Calculated properties

With rVV10, we obtain for ordered MoS$_{1.5}$Se$_{0.5}$ (#25) a theoretical band gap of 0.69 eV. In the lab, MoS1.5Se0.5 (alloy, P63/mmc) shows an optical gap of 1.79 eV (1 layer, photoluminescence).
With HSE06 hybrid DFT, we obtain for InSb (indium antimonide) (remark: doubtful: the gap is so narrow that the bands may be crossed or inverted) a theoretical band gap of 0.12 eV. When it is measured, the band gap is 0.17 eV (sphalerite, 300 K, direct).
Calculations on the lithium zirconium iridium boride Li$_3$Zr$_2$Ir$_3$B (#160) (ε_[0001] = -2.25%, uniaxial) with revPBE yield a theoretical band gap of 0.00 eV.
Calculations on Cs2GeCl6 (Fm-3m) (-2.25% biaxial strain in the (001) plane, other dimensions held) with PBE0@PBE yield a theoretical band gap of 4.14 eV.